Relaxed structures from a DFT study of Zn on Nb's site in Nb2O5 (C2/c)

They can include metastable forms and reference structures, such as a clean host or a free molecule. Learned potentials proposed many of the starting structures, and made any amorphous part.

A periodic cell (Nb19O50Zn, charge -3), relaxed in r2SCAN with forces of up to 0.31 eV/Å left:
70
Lattice="6.3972 -7.3394 0.0298 -7.8231 -2.4465 5.3619 -4.9713 -7.3394 -5.4214" pbc="T T T"
Nb -0.578 -13.551 -4.072
O -5.346 -6.964 -4.056
Nb -3.54 -11.115 -4.033
Zn -3.526 -6.161 -4
O -1.722 -15.056 -3.399
O -1.743 -10.146 -3.418
O 2.116 -11.906 -2.896
O -4.269 -9.513 -2.9
O -0.673 -12.526 -2.516
O -7.085 -10.057 -2.548
O -0.704 -7.607 -2.506
O -3.225 -11.864 -2.045
O 3.158 -9.403 -2.005
O -3.222 -6.979 -1.959
O -6.052 -12.627 -1.405
Nb -1.479 -11.059 -1.388
Nb 2.094 -10.977 -1.388
O 0.318 -10.251 -1.379
Nb -7.809 -8.502 -1.393
Nb -4.227 -8.51 -1.387
O -6.029 -7.788 -1.351
Nb -1.466 -6.061 -1.368
Nb -4.353 -13.592 -1.268
Nb 2.133 -6.055 -1.326
O 0.354 -5.353 -1.342
O -8.82 -11.889 -0.764
O -2.401 -14.292 -0.697
O -2.449 -9.423 -0.697
O 3.955 -6.972 -0.676
O -2.46 -4.515 -0.701
O -4.976 -14.986 -0.32
O -4.967 -10.042 -0.191
O 1.441 -7.644 -0.214
O -4.977 -5.157 -0.196
O 1.428 -2.733 -0.142
O -7.801 -14.405 0.143
O -7.787 -9.486 0.139
O -1.41 -11.938 0.2
O -1.419 -7.046 0.176
O -1.43 -2.167 0.168
O -10.285 -10.207 0.584
O -3.953 -12.589 0.675
O -3.952 -7.678 0.701
O 2.43 -5.268 0.669
O -3.943 -2.792 0.7
O -6.779 -11.749 1.266
Nb -5.019 -11.056 1.324
Nb -8.63 -11.004 1.303
Nb -2.143 -8.62 1.315
O -6.757 -6.876 1.332
Nb -8.577 -6.185 1.321
O -0.382 -4.428 1.314
Nb -2.17 -3.701 1.339
O -0.35 -9.316 1.354
Nb 1.439 -8.56 1.371
Nb -4.993 -6.131 1.35
O -3.164 -10.137 1.993
O -9.501 -7.681 2.001
O -3.155 -5.254 1.992
O -5.684 -9.507 2.496
O 0.741 -7.028 2.458
O -5.658 -4.632 2.551
O -2.127 -7.605 2.844
O -8.53 -5.154 2.843
O -4.65 -6.987 3.369
O -4.65 -2.084 3.373
Nb -2.869 -10.976 4.022
O -1.086 -10.235 4.013
Nb -2.828 -6.064 4.035
Nb -5.701 -3.587 4.105

A periodic cell (Nb19O50Zn, charge -1), relaxed in r2SCAN with forces of up to 0.42 eV/Å left:
70
Lattice="6.3972 -7.3394 0.0298 -7.8231 -2.4465 5.3619 -4.9713 -7.3394 -5.4214" pbc="T T T"
Nb -3.553 -10.981 -4.172
Nb -0.662 -13.513 -4.057
O -5.424 -6.919 -4.023
Zn -3.708 -6.045 -3.714
O -1.779 -14.998 -3.357
O -1.755 -10.108 -3.443
O 2.058 -11.758 -2.924
O -4.274 -9.466 -2.935
O -0.731 -12.436 -2.517
O -7.045 -10.046 -2.529
O -0.71 -7.595 -2.511
O -3.267 -11.784 -2.113
O 3.17 -9.369 -1.99
O -3.26 -6.948 -1.937
Nb -4.14 -13.253 -1.405
Nb -1.366 -10.931 -1.378
Nb -7.854 -8.523 -1.413
Nb -4.255 -8.497 -1.392
Nb -1.446 -6.037 -1.372
O -5.997 -12.795 -1.287
Nb 2.148 -10.934 -1.345
O 0.361 -10.141 -1.302
O -6.089 -7.809 -1.329
Nb 2.128 -6.043 -1.343
O 0.349 -5.321 -1.35
O -2.556 -14.335 -0.682
O -8.823 -11.865 -0.746
O -2.481 -9.403 -0.732
O 3.931 -6.946 -0.667
O -2.458 -4.489 -0.7
O 1.367 -2.734 -0.316
O -4.979 -10.076 -0.221
O 1.422 -7.557 -0.162
O -4.982 -5.128 -0.218
O -10.642 -9.11 0.008
O -1.499 -11.938 0.128
O -7.915 -9.518 0.142
O -7.821 -14.39 0.152
O -1.433 -7.025 0.18
O -1.394 -2.146 0.183
O -4.018 -12.665 0.646
O -10.422 -10.401 0.694
O -3.977 -7.657 0.694
O 2.405 -5.193 0.665
O -3.917 -2.745 0.666
O -6.714 -11.79 1.322
Nb -8.466 -11.052 1.334
Nb -4.94 -11.018 1.333
O -0.382 -9.29 1.312
Nb -2.175 -8.55 1.313
O -6.766 -6.85 1.304
Nb -8.584 -6.19 1.336
O -0.36 -4.414 1.349
Nb -2.142 -3.684 1.348
Nb 1.408 -8.584 1.359
Nb -5.009 -6.071 1.355
O -3.184 -10.127 1.963
O -3.139 -5.225 1.998
O -9.533 -7.652 2.05
O -5.714 -9.502 2.483
O -5.667 -4.566 2.504
O 0.674 -7.117 2.639
O -8.566 -5.124 2.816
O -2.141 -7.608 2.87
O -4.559 -2.147 3.209
O -4.654 -6.964 3.362
O -1.114 -10.226 3.917
Nb -2.877 -10.951 4.044
Nb -2.864 -6.062 4.045
Nb -5.709 -3.506 4.069

A periodic cell (Nb19O50Zn, charge +1), relaxed in r2SCAN with forces of up to 0.47 eV/Å left:
70
Lattice="6.3972 -7.3394 0.0298 -7.8231 -2.4465 5.3619 -4.9713 -7.3394 -5.4214" pbc="T T T"
O 1.171 -14.193 -4.428
Nb -0.772 -13.436 -4.073
Nb -3.557 -10.957 -4.112
Zn -3.345 -6.264 -3.735
O -1.712 -14.998 -3.396
O -1.72 -10.124 -3.405
O 2.14 -11.981 -2.946
O -4.219 -9.439 -2.947
O -0.659 -12.504 -2.521
O -7.098 -10.043 -2.51
O -0.68 -7.582 -2.458
O -3.196 -11.799 -2.104
O 3.146 -9.453 -2.018
O -3.189 -6.979 -1.866
O -6.014 -7.727 -1.455
Nb -4.087 -13.27 -1.396
Nb 2.155 -11.122 -1.389
Nb -1.338 -10.895 -1.371
Nb -7.774 -8.499 -1.375
Nb -4.233 -8.501 -1.361
Nb 2.16 -6.073 -1.358
O -5.952 -12.81 -1.267
O 0.424 -10.218 -1.332
Nb -1.371 -6.059 -1.281
O 0.404 -5.303 -1.281
O -8.798 -11.841 -0.775
O -2.419 -9.404 -0.697
O 3.957 -6.967 -0.701
O -2.429 -4.502 -0.672
O -2.569 -14.37 -0.628
O -6.155 -16.253 -0.413
O -4.966 -10.078 -0.261
O 1.446 -7.585 -0.154
O -4.963 -5.2 -0.207
O 1.387 -2.689 -0.246
O -1.458 -11.963 0.1
O -7.836 -14.341 0.17
O -7.742 -9.445 0.162
O -1.442 -2.142 0.19
O -1.392 -7.038 0.255
O -10.259 -10.142 0.603
O -3.987 -12.648 0.678
O -3.96 -7.707 0.702
O 2.484 -5.225 0.716
O -3.934 -2.784 0.712
O -6.788 -11.735 1.261
Nb -5.034 -11.052 1.283
Nb -8.605 -10.951 1.335
Nb -2.148 -8.628 1.341
O -6.752 -6.85 1.304
O -0.357 -9.343 1.379
Nb 1.427 -8.604 1.361
Nb -4.97 -6.165 1.363
Nb -8.55 -6.137 1.363
O -0.346 -4.386 1.385
Nb -2.161 -3.693 1.367
O -3.185 -10.146 1.97
O -3.137 -5.244 2.011
O -9.458 -7.624 2.078
O -5.696 -9.518 2.475
O -5.649 -4.573 2.508
O 0.73 -7.086 2.616
O -8.399 -5.025 2.847
O -2.135 -7.625 2.885
O -4.647 -6.965 3.374
O -4.627 -2.042 3.371
Nb -3.034 -11.063 4.002
Nb -2.785 -6.1 4.023
Nb -5.508 -3.623 4.068
O -1.087 -10.079 4.204

A periodic cell (Nb19O50Zn, charge +3), relaxed in r2SCAN with forces of up to 0.86 eV/Å left:
70
Lattice="6.3972 -7.3394 0.0298 -7.8231 -2.4465 5.3619 -4.9713 -7.3394 -5.4214" pbc="T T T"
Nb -3.401 -11.001 -4.17
O -5.304 -6.905 -4.148
Nb -0.674 -13.69 -4.026
Zn -3.43 -6.531 -3.821
O -1.743 -15.119 -3.351
O -1.669 -10.191 -3.42
O 1.707 -12.02 -3.262
O -4.178 -9.477 -3.003
O -0.722 -12.563 -2.541
O -7.05 -10.099 -2.531
O -0.737 -7.61 -2.506
O -3.203 -11.826 -2.102
O 3.174 -9.486 -2.028
O -3.244 -6.991 -1.886
Nb -4.116 -13.237 -1.352
Nb -1.34 -11.003 -1.361
O 0.457 -10.288 -1.414
Nb -7.795 -8.563 -1.376
Nb -4.229 -8.578 -1.408
O -6.034 -7.831 -1.397
O 0.373 -5.364 -1.363
O -6.017 -12.836 -1.32
Nb -1.429 -6.097 -1.345
Nb 2.161 -6.049 -1.321
Nb 2.234 -10.805 -0.997
O -8.761 -11.97 -0.774
O -2.637 -14.433 -0.672
O -2.416 -9.47 -0.734
O 4.024 -6.951 -0.679
O -2.417 -4.501 -0.679
O -4.936 -10.123 -0.257
O -4.955 -5.229 -0.338
O 1.428 -2.794 -0.327
O 1.479 -7.57 -0.116
O -1.512 -12.038 0.118
O -7.761 -9.517 0.161
O -1.405 -7.05 0.217
O -1.393 -2.122 0.16
O -7.494 -14.347 0.348
O -10.266 -10.273 0.502
O 2.624 -5.204 0.632
O -4.041 -12.685 0.655
O -3.954 -7.733 0.692
O -3.961 -2.777 0.7
O -6.367 -13.877 0.963
O -6.824 -6.934 1.227
Nb -5.083 -6.199 1.224
O -6.755 -11.71 1.31
Nb -8.595 -10.995 1.292
Nb -4.987 -10.999 1.341
O -0.369 -9.374 1.275
Nb -2.164 -8.599 1.305
Nb -1.909 -3.62 1.287
Nb -8.649 -6.248 1.35
O -0.23 -4.455 1.382
Nb 1.304 -8.484 1.463
O -3.046 -5.24 1.895
O -3.149 -10.188 1.99
O -9.696 -7.707 2.008
O -5.578 -4.671 2.416
O -5.662 -9.517 2.506
O 0.639 -7.09 2.629
O -8.532 -5.185 2.832
O -2.11 -7.718 2.918
O -4.601 -6.991 3.314
O -4.625 -2.129 3.326
Nb -2.847 -5.95 3.644
Nb -2.775 -10.917 3.952
O -1.012 -10.23 3.975
Nb -5.638 -3.65 3.982

A periodic cell (Nb19O50Zn, charge -2, atomic moments summing to 0.8 μB), relaxed in r2SCAN with forces of up to 0.23 eV/Å left:
70
Lattice="6.3972 -7.3394 0.0298 -7.8231 -2.4465 5.3619 -4.9713 -7.3394 -5.4214" pbc="T T T"
Nb -0.618 -13.564 -4.115
Nb -3.535 -11.079 -4.1
O -5.371 -6.925 -4.015
Zn -3.502 -6.186 -3.945
O -1.722 -15.052 -3.412
O -1.74 -10.14 -3.416
O 2.082 -11.932 -2.896
O -4.243 -9.57 -2.857
O -0.826 -12.519 -2.5
O -7.078 -10.054 -2.543
O -0.701 -7.61 -2.504
O -3.137 -11.912 -2.067
O 3.168 -9.417 -2.025
O -3.223 -6.99 -1.966
O -6.035 -12.649 -1.382
Nb 2.147 -11.003 -1.388
O 0.37 -10.23 -1.363
Nb -7.809 -8.511 -1.395
Nb -4.246 -8.499 -1.371
O -6.032 -7.774 -1.368
Nb -1.448 -6.076 -1.366
O 0.355 -5.344 -1.356
Nb -1.403 -10.958 -1.326
Nb 2.13 -6.056 -1.346
Nb -4.384 -13.686 -1.214
O -8.824 -11.87 -0.767
O -2.42 -14.307 -0.683
O -2.447 -9.417 -0.694
O 3.957 -6.97 -0.668
O -2.449 -4.518 -0.705
O -5.023 -15.075 -0.306
O -4.963 -10.048 -0.2
O 1.436 -7.632 -0.226
O -4.974 -5.159 -0.2
O 1.412 -2.718 -0.191
O -7.784 -9.479 0.14
O -7.827 -14.388 0.159
O -1.403 -11.921 0.209
O -1.424 -7.044 0.183
O -1.426 -2.159 0.167
O -10.29 -10.212 0.578
O 2.41 -5.256 0.645
O -3.958 -12.609 0.652
O -3.95 -7.681 0.694
O -3.935 -2.785 0.706
O -6.78 -11.747 1.259
Nb -5.022 -11.064 1.313
Nb -8.634 -11.005 1.298
O -0.361 -9.304 1.34
Nb -2.16 -8.599 1.347
O -6.751 -6.873 1.328
Nb -8.569 -6.192 1.315
O -0.37 -4.413 1.318
Nb -2.164 -3.697 1.342
Nb 1.427 -8.557 1.351
Nb -4.991 -6.116 1.358
O -3.165 -10.136 1.989
O -9.513 -7.678 1.999
O -3.144 -5.254 1.996
O -5.677 -9.514 2.484
O 0.755 -7.036 2.474
O -5.651 -4.617 2.541
O -8.527 -5.156 2.837
O -2.121 -7.602 2.876
O -4.643 -6.984 3.366
O -4.643 -2.066 3.364
Nb -2.866 -10.991 4.006
O -1.092 -10.227 4.009
Nb -2.835 -6.046 4.046
Nb -5.699 -3.552 4.083

A periodic cell (Nb19O50Zn, atomic moments summing to 0.9 μB), relaxed in r2SCAN with forces of up to 0.49 eV/Å left:
70
Lattice="6.3972 -7.3394 0.0298 -7.8231 -2.4465 5.3619 -4.9713 -7.3394 -5.4214" pbc="T T T"
O 1.056 -14.095 -4.313
Nb -0.905 -13.393 -4.051
Nb -3.595 -10.93 -4.086
Zn -3.172 -6.219 -3.778
O -1.718 -15.018 -3.398
O -1.726 -10.152 -3.392
O 2.184 -11.964 -2.936
O -4.242 -9.425 -2.941
O -0.706 -12.509 -2.48
O -7.088 -10.056 -2.517
O -0.697 -7.618 -2.489
O -3.229 -11.798 -2.083
O 3.19 -9.428 -2.038
O -3.192 -6.974 -1.908
Nb -4.113 -13.281 -1.403
Nb 2.216 -11.049 -1.421
Nb -1.335 -10.877 -1.358
Nb -7.793 -8.536 -1.383
O -6.03 -7.751 -1.432
Nb 2.168 -6.094 -1.391
O -5.971 -12.848 -1.252
O 0.43 -10.225 -1.342
Nb -4.238 -8.477 -1.343
Nb -1.359 -6.08 -1.296
O 0.404 -5.329 -1.3
O -8.796 -11.853 -0.787
O -2.587 -14.402 -0.651
O -2.419 -9.394 -0.714
O 3.934 -6.958 -0.701
O -2.407 -4.511 -0.689
O -4.933 -10.081 -0.238
O 1.44 -7.6 -0.173
O -4.935 -5.171 -0.224
O 1.42 -2.726 -0.248
O -1.462 -11.959 0.112
O -5.998 -15.834 0.182
O -7.949 -14.314 0.2
O -7.747 -9.467 0.163
O -1.383 -7.043 0.248
O -1.406 -2.129 0.185
O -10.25 -10.214 0.572
O -3.986 -12.684 0.656
O -3.937 -7.699 0.688
O 2.39 -5.234 0.726
O -3.923 -2.782 0.704
O -6.766 -11.757 1.26
Nb -5.002 -11.083 1.298
Nb -8.596 -11.004 1.302
O -0.359 -9.341 1.32
Nb 1.409 -8.61 1.348
O -6.723 -6.863 1.276
Nb -8.521 -6.152 1.328
Nb -4.963 -6.115 1.338
Nb -2.167 -3.685 1.343
Nb -2.159 -8.608 1.364
O -0.36 -4.398 1.381
O -3.177 -10.152 1.967
O -3.108 -5.254 1.996
O -9.395 -7.672 2.055
O -5.712 -9.523 2.444
O -5.624 -4.606 2.493
O 0.724 -7.101 2.597
O -8.498 -5.135 2.839
O -2.134 -7.646 2.91
O -4.644 -6.986 3.359
O -4.635 -2.057 3.361
Nb -2.874 -10.97 4.017
O -1.066 -10.264 3.958
Nb -2.844 -6.073 4.048
Nb -5.66 -3.571 4.038

A periodic cell (Nb19O50Zn, charge +2, atomic moments summing to 0.9 μB), relaxed in r2SCAN with forces of up to 1.00 eV/Å left:
70
Lattice="6.3972 -7.3394 0.0298 -7.8231 -2.4465 5.3619 -4.9713 -7.3394 -5.4214" pbc="T T T"
Nb -3.423 -11.002 -4.173
O -5.337 -6.98 -4.113
Nb -0.633 -13.669 -4.036
Zn -3.47 -6.528 -3.806
O -1.756 -15.098 -3.363
O -1.697 -10.175 -3.423
O 1.834 -12.021 -3.243
O -4.198 -9.481 -2.991
O -7.059 -10.082 -2.555
O -0.723 -12.558 -2.524
O -0.73 -7.608 -2.512
O -3.226 -11.822 -2.104
O 3.167 -9.484 -2.036
O -3.239 -6.996 -1.878
Nb -4.114 -13.242 -1.353
Nb -1.338 -11.026 -1.38
O 0.441 -10.263 -1.408
Nb -4.221 -8.586 -1.399
Nb -7.785 -8.546 -1.397
O -6.027 -7.824 -1.38
Nb -1.423 -6.098 -1.353
O 0.372 -5.35 -1.354
O -6.015 -12.812 -1.319
Nb 2.157 -6.049 -1.319
Nb 2.209 -10.833 -1.056
O -8.779 -11.957 -0.775
O -2.624 -14.42 -0.678
O -2.422 -9.477 -0.729
O 4.012 -6.954 -0.674
O -2.435 -4.517 -0.694
O -4.958 -5.232 -0.322
O 1.412 -2.778 -0.321
O -4.947 -10.112 -0.245
O 1.464 -7.563 -0.121
O -1.491 -12.032 0.119
O -7.784 -9.507 0.135
O -1.413 -2.154 0.139
O -1.402 -7.056 0.21
O -7.496 -14.364 0.33
O -10.277 -10.246 0.497
O 2.6 -5.192 0.633
O -4.015 -12.671 0.652
O -3.946 -7.727 0.705
O -3.974 -2.787 0.657
O -6.252 -13.963 0.896
O -6.801 -6.923 1.249
Nb -5.056 -6.191 1.25
O -6.768 -11.674 1.297
Nb -8.601 -10.992 1.285
Nb -5.003 -11.012 1.341
O -0.358 -9.371 1.288
Nb -2.154 -8.615 1.3
Nb -8.634 -6.247 1.35
Nb -1.953 -3.65 1.288
O -0.255 -4.453 1.375
Nb 1.331 -8.489 1.452
O -3.055 -5.254 1.94
O -3.151 -10.183 1.995
O -9.651 -7.712 2.008
O -5.584 -4.66 2.43
O -5.652 -9.509 2.512
O 0.636 -7.089 2.629
O -8.531 -5.18 2.83
O -2.105 -7.709 2.903
O -4.603 -6.99 3.339
O -4.624 -2.124 3.313
Nb -2.837 -5.982 3.723
Nb -2.783 -10.92 3.962
O -1.024 -10.224 3.979
Nb -5.644 -3.63 3.993

A periodic cell (Nb19O50Zn, charge -2, atomic moments summing to 0.8 μB), relaxed in r2SCAN with forces of up to 0.28 eV/Å left:
70
Lattice="6.3972 -7.3394 0.0298 -7.8231 -2.4465 5.3619 -4.9713 -7.3394 -5.4214" pbc="T T T"
Nb -3.517 -11.079 -4.068
O -5.335 -6.948 -4.053
Nb -0.587 -13.57 -4.04
Zn -3.5 -6.208 -3.954
O -1.734 -15.063 -3.375
O -1.742 -10.159 -3.394
O 2.132 -11.921 -2.896
O -4.257 -9.524 -2.885
O -0.682 -12.519 -2.498
O -7.091 -10.083 -2.52
O -0.693 -7.624 -2.493
O -3.216 -11.87 -2.022
O 3.177 -9.422 -1.988
O -3.214 -6.999 -1.936
Nb -4.252 -13.426 -1.411
Nb -1.393 -11.018 -1.362
Nb 2.147 -11.015 -1.38
Nb -7.784 -8.545 -1.398
Nb -4.219 -8.525 -1.365
Nb -1.443 -6.088 -1.351
O -6.035 -12.726 -1.343
O 0.368 -10.241 -1.337
O -6.035 -7.788 -1.349
Nb 2.133 -6.083 -1.306
O 0.363 -5.359 -1.313
O -2.52 -14.366 -0.679
O -8.82 -11.9 -0.75
O -2.444 -9.444 -0.69
O -2.438 -4.529 -0.673
O 3.959 -6.981 -0.649
O -4.784 -15.008 -0.29
O -4.976 -10.056 -0.184
O 1.449 -7.654 -0.196
O -4.96 -5.175 -0.188
O 1.417 -2.742 -0.172
O -7.79 -9.501 0.15
O -7.796 -14.421 0.17
O -1.408 -11.983 0.175
O -1.411 -7.068 0.197
O -1.42 -2.18 0.192
O -10.286 -10.225 0.588
O -3.941 -12.58 0.689
O -3.946 -7.695 0.721
O 2.442 -5.26 0.69
O -3.929 -2.811 0.712
O -6.78 -11.758 1.282
Nb -5.011 -11.067 1.336
Nb -8.618 -11.013 1.312
Nb -2.151 -8.622 1.348
O -6.768 -6.881 1.317
Nb -8.595 -6.182 1.347
O -0.348 -9.332 1.362
Nb 1.443 -8.612 1.365
Nb -5.007 -6.147 1.36
O -0.359 -4.437 1.369
Nb -2.149 -3.74 1.35
O -3.163 -10.147 2.01
O -9.49 -7.692 2.042
O -3.137 -5.272 2.007
O 0.715 -7.016 2.435
O -5.682 -9.519 2.515
O -5.65 -4.642 2.554
O -2.112 -7.632 2.887
O -8.512 -5.159 2.864
O -4.644 -7.001 3.382
O -4.657 -2.087 3.359
Nb -2.867 -10.984 4.05
O -1.082 -10.233 4.026
Nb -2.87 -6.101 4.058
Nb -5.698 -3.574 4.093

A periodic cell (Nb19O50Zn, atomic moments summing to 0.9 μB), relaxed in r2SCAN with forces of up to 0.46 eV/Å left:
70
Lattice="6.3972 -7.3394 0.0298 -7.8231 -2.4465 5.3619 -4.9713 -7.3394 -5.4214" pbc="T T T"
Nb -3.488 -11.014 -4.171
Nb -0.635 -13.559 -4.086
O -5.4 -6.972 -4.103
Zn -3.485 -6.616 -3.889
O -1.774 -15.026 -3.376
O -1.728 -10.168 -3.446
O 2.054 -11.706 -2.967
O -4.236 -9.481 -2.966
O -0.657 -12.47 -2.553
O -7.091 -10.063 -2.556
O -0.732 -7.63 -2.55
O -3.225 -11.827 -2.107
O 3.197 -9.434 -2.004
O -3.254 -6.985 -1.956
Nb -4.129 -13.257 -1.367
Nb -1.332 -10.984 -1.401
Nb -4.239 -8.555 -1.392
Nb -7.801 -8.539 -1.413
O -6.042 -7.803 -1.383
Nb -1.438 -6.088 -1.388
Nb 2.145 -6.053 -1.35
O 0.357 -5.363 -1.362
O -5.986 -12.817 -1.284
O 0.409 -10.18 -1.292
Nb 2.195 -10.85 -1.144
O -8.803 -11.903 -0.822
O -2.614 -14.417 -0.655
O -2.442 -9.458 -0.747
O 3.93 -7.005 -0.69
O -2.428 -4.516 -0.688
O -4.951 -5.187 -0.294
O 1.404 -2.765 -0.313
O -4.966 -10.104 -0.242
O 1.406 -7.597 -0.167
O -7.888 -14.44 0.082
O -1.457 -12.006 0.087
O -7.763 -9.505 0.127
O -1.423 -7.08 0.153
O -1.41 -2.188 0.152
O -10.249 -10.271 0.486
O 2.409 -5.25 0.648
O -3.947 -2.776 0.641
O -3.95 -12.618 0.651
O -3.953 -7.723 0.663
O -5.549 -14.5 1.15
O -6.751 -11.776 1.264
Nb -8.564 -11.032 1.254
Nb -5.003 -11.031 1.328
O -0.349 -9.343 1.333
Nb -2.147 -8.631 1.295
O -6.756 -6.882 1.259
Nb -8.575 -6.214 1.345
Nb -4.985 -6.158 1.276
Nb -2.069 -3.74 1.335
Nb 1.386 -8.504 1.407
O -0.313 -4.444 1.386
O -3.121 -5.262 1.943
O -3.164 -10.161 1.981
O -9.522 -7.691 2.028
O -5.639 -4.63 2.422
O -5.703 -9.539 2.489
O 0.654 -7.101 2.63
O -2.122 -7.64 2.829
O -8.504 -5.133 2.824
O -4.657 -6.998 3.3
O -4.631 -2.102 3.321
Nb -2.797 -10.95 4.024
O -1.033 -10.193 4.023
Nb -2.841 -6.107 3.984
Nb -5.654 -3.615 3.977

A periodic cell (Nb47O120Zn, charge -3), relaxed in r2SCAN:
168
Lattice="-12.7944 0 -0.0595 -3.5454 7.3394 -10.813 -3.5454 -7.3394 -10.813" pbc="T T T"
O -7.494 0.383 -20.249
O -10.277 -0.381 -19.612
O -12.81 0.261 -19.106
O -15.633 -0.298 -18.748
O -11.77 -2.099 -18.261
O -18.158 0.342 -18.22
Nb -9.969 -1.157 -17.611
Nb -6.385 -1.164 -17.599
O -8.184 -0.46 -17.567
Nb -12.805 1.25 -17.566
Nb -16.384 1.261 -17.631
O -14.583 1.975 -17.572
O -17.382 -2.097 -16.967
O -10.978 0.364 -16.926
O -17.383 2.813 -16.949
O -7.101 -2.732 -16.419
O -13.48 -0.288 -16.387
O -7.106 2.154 -16.404
O -9.97 -2.181 -16.083
O -16.368 0.275 -16.073
O -9.951 2.714 -16.033
O -12.476 -2.842 -15.574
O -6.096 -0.38 -15.519
O -12.478 2.096 -15.532
O -8.871 -4.454 -14.909
Nb -10.651 -3.716 -14.907
Nb -7.09 -3.709 -14.887
O -15.296 -2.007 -14.934
Nb -17.069 -1.261 -14.929
Nb -13.496 -1.327 -14.859
O -8.894 0.452 -14.881
Nb -10.693 1.181 -14.873
Nb -7.113 1.165 -14.873
O -15.294 2.901 -14.89
Nb -17.086 3.622 -14.909
Nb -13.52 3.657 -14.864
O -11.695 -0.364 -14.257
O -5.297 -2.813 -14.214
O -5.3 2.07 -14.202
O -11.668 4.504 -14.23
O -14.162 -4.601 -13.814
O -7.827 -2.185 -13.721
O -14.232 0.262 -13.73
O -7.814 2.722 -13.708
O -14.169 5.157 -13.687
O -17.054 -5.168 -13.4
O -10.632 -2.752 -13.367
O -17.07 -0.29 -13.383
O -17.066 4.6 -13.367
O -10.655 2.146 -13.327
O -13.157 -2.081 -12.887
O -6.784 -4.539 -12.842
O -6.807 0.351 -12.825
O -13.177 2.783 -12.844
O -6.791 5.255 -12.819
Nb -11.369 -6.073 -12.204
Nb -7.806 -6.066 -12.169
O -9.584 -5.34 -12.216
Nb -4.985 -3.613 -12.161
O -16.016 -2.868 -12.236
Nb -11.474 -1.255 -12.191
Nb -7.877 -1.191 -12.184
O -9.631 -0.488 -12.227
Nb -14.213 1.248 -12.203
Nb -5.001 1.244 -12.163
O -16.008 1.967 -12.207
Nb -11.379 3.7 -12.176
Nb -7.809 3.71 -12.172
O -9.589 4.427 -12.18
Nb -4.986 6.153 -12.158
Nb -14.317 -3.838 -12.104
Nb -14.206 6.22 -12.143
O -12.38 5.226 -11.565
O -12.356 -4.528 -11.54
O -6.016 -2.09 -11.508
O -12.414 0.356 -11.527
O -6.013 2.795 -11.512
O -14.933 -5.236 -11.168
O -14.939 4.586 -11.064
O -8.538 -2.723 -11.007
O -14.926 -0.29 -11.033
O -8.534 2.15 -11.025
O -8.528 7.062 -11.021
O -11.337 -7.049 -10.669
O -4.982 -4.619 -10.637
O -11.364 -2.166 -10.635
O -4.989 0.267 -10.626
O -11.37 2.714 -10.637
O -4.981 5.154 -10.633
O -7.54 -5.255 -10.166
O -13.902 -2.833 -10.177
O -13.901 2.073 -10.157
O -13.839 6.895 -10.23
O -7.513 -0.372 -10.145
O -7.51 4.52 -10.134
Nb -5.586 -6.216 -9.481
O -10.311 -4.452 -9.484
Nb -12.119 -3.769 -9.48
Nb -8.522 -3.755 -9.486
O -3.92 -2 -9.468
Nb -14.918 -1.298 -9.509
Nb -5.712 -1.295 -9.479
O -10.309 0.441 -9.486
Nb -12.098 1.165 -9.5
Nb -8.529 1.168 -9.486
O -3.922 2.894 -9.464
Nb -14.929 3.625 -9.523
Nb -5.708 3.625 -9.465
O -10.323 5.373 -9.527
Nb -12.169 6.118 -9.507
Nb -8.556 6.079 -9.482
Zn -14.908 -6.176 -9.446
O -13.056 -5.263 -8.799
O -6.731 -2.818 -8.818
O -13.12 -0.375 -8.85
O -6.724 2.071 -8.827
O -13.115 4.506 -8.843
O -2.869 -4.582 -8.322
O -9.249 -2.175 -8.315
O -2.849 0.266 -8.302
O -9.242 2.727 -8.349
O -2.841 5.159 -8.307
O -12.093 -2.729 -7.961
O -5.703 -0.292 -7.952
O -12.093 2.147 -7.961
O -5.695 -5.175 -7.921
O -5.69 4.598 -7.93
O -14.609 -2.083 -7.481
O -14.614 2.793 -7.47
O -8.246 -4.547 -7.436
O -8.216 0.356 -7.45
Nb -6.384 -3.69 -6.789
Nb -2.839 -3.672 -6.807
O -4.635 -2.907 -6.753
Nb -12.797 -1.21 -6.804
Nb -9.217 -1.208 -6.781
O -11.018 -0.478 -6.789
Nb -6.408 1.247 -6.781
Nb -2.833 1.245 -6.764
O -4.622 1.973 -6.78
Nb -12.814 3.711 -6.815
Nb -9.238 3.698 -6.801
O -11.022 4.423 -6.805
O -13.829 0.348 -6.156
O -7.44 -2.109 -6.126
O -7.429 2.793 -6.148
O -9.945 2.132 -5.68
O -9.971 -2.725 -5.604
O -3.559 -0.286 -5.6
O -12.801 -2.177 -5.255
O -6.392 0.264 -5.25
O -12.802 2.714 -5.284
O -2.529 -2.803 -4.669
O -8.915 -0.364 -4.734
O -2.526 2.076 -4.721
O -5.342 -1.995 -4.066
Nb -7.144 -1.281 -4.084
Nb -3.564 -1.273 -4.062
O -11.734 0.449 -4.107
Nb -13.521 1.172 -4.111
Nb -9.958 1.216 -4.097
O -8.114 2.068 -3.452
O -1.744 -0.367 -3.385
O -4.255 0.268 -2.888
O -7.109 -0.296 -2.549
O -9.623 0.37 -2.061
O -12.456 -0.458 -1.432
O -2.456 0.357 -0.685
